## trigonal Ni2PtMn3Sb3 (No. 156), -2% biaxial strain parallel to (0001)
SevenNet-0 (machine-learned potential) results
mean atomic volume: 18 Å³ per atom

## tetragonal Ti2La3N3O4 (No. 119), at 12 gigapascals
PBEsol results
mean atomic volume: 12 Å³ per atom

## monoclinic Al2Ga2N3P (No. 6)
PET-OMat-S (machine-learned potential) results
mean atomic volume: 13 Å³ per atom

## perovskite-type Sc3BIn
MS2 results
mean atomic volume: 21 Å³ per atom
experiment: volume = 18.96 Å³/atom (diffraction)

## orthorhombic WSnS3Se (No. 46)
PBEsol results
mean atomic volume: 23 Å³ per atom

## rhombohedral LuAuSSe (No. 160)
PBE results
mean atomic volume: 24 Å³ per atom

## tetragonal ZnSnS2 (No. 123)
r2SCAN results
mean atomic volume: 20 Å³ per atom

## pseudobrookite Ti2MgO5, +2% biaxial strain parallel to (001)
GFN1-xTB (tight binding) results
mean atomic volume: 10 Å³ per atom
experiment: unstrained Ti2MgO5 (Cmcm): volume = 11.37 Å³/atom (diffraction)

## rhombohedral ZnCaO2 (No. 160)
SevenNet-l3i5 (machine-learned potential) results
mean atomic volume: 15 Å³ per atom

## rhombohedral Cd2AsI (No. 166), -2% biaxial strain parallel to (10-10)
PET-OMat-S (machine-learned potential) results
mean atomic volume: 27 Å³ per atom

## B2 MnPd (Pm-3m)
MACE-MPA-0 (machine-learned potential) results
remark: not the ground state
mean atomic volume: 15 Å³ per atom
experiment: volume = 15.63 Å³/atom (diffraction)

## orthorhombic Nb2HfMg (No. 25), at 8 gigapascals
PBEsol results
mean atomic volume: 18 Å³ per atom

## trigonal AlBN2 (No. 156), +1% biaxial strain parallel to (0001)
PET-MAD-S 1.6 (machine-learned potential) results
mean atomic volume: 8 Å³ per atom

## trigonal Ga2O3 (No. 152)
LDA results
mean atomic volume: 13 Å³ per atom
experiment: Ga2O3 (C2/m): volume = 10.44 Å³/atom (273 K, diffraction)

## monoclinic Ga3AlInSb5 (No. 6), +2% strain applied along the [001] axis
CHGNet 0.3.0 (machine-learned potential) results
mean atomic volume: 31 Å³ per atom

## rhombohedral ordered PdSe0.75S1.25 (No. 146), +2% biaxial strain parallel to (10-10)
PET-OMat-S (machine-learned potential) results
mean atomic volume: 19 Å³ per atom